ordered In$_{0.5}$Al$_{0.5}$P (space group No. 31) / RPBE+D3 / calculated bandgap energy 1.55 eV [experiment: In0.5Al0.5P (alloy, F-43m): smallest direct gap 2.69 eV (film, 5 K)]
ordered Ta$_{0.5}$Nb$_{0.5}$P (space group No. 174) / PET-MAD-S 1.6 (machine-learned potential) / arithmetic mean of the Voigt and Reuss shear moduli 50.68 GPa / E$_{Hill}$ 135.5 GPa / single-crystal elastic constant C11 175.1 GPa / single-crystal elastic constant C12 124.6 GPa / single-crystal elastic constant C13 100.7 GPa / single-crystal elastic constant C33 251.9 GPa
AuIn2 (space group R3m), -0.75% uniaxial strain along [0001] / PBE / calculated bandgap energy 0.00 eV [experiment: unstrained AuIn2 (Fm-3m): band gap 0 eV (a metal, no gap)]
ordered Hg$_{0.5}$Zn$_{0.5}$S (space group No. 160), at 6 GPa / PBE / relative volume change -8.260 %